Simulation summary

When InAlP2 [P-4m2] (-1% biaxial strain in the (001) plane) is calculated with GGA-PBEsol, the wavenumber of the lowest-lying optical phonon at the Brillouin zone centre (negative if imaginary) is 58.80 cm⁻¹, the average high-frequency dielectric constant is 9.568 and the n_avg (long-wavelength limit, mean over directions) is 3.093. In the lab, InAlP2 (alloy, F-43m) shows a refractive index of 2.9251 (film, at 1735.21 nm, spectroscopic ellipsometry at 1.735 µm).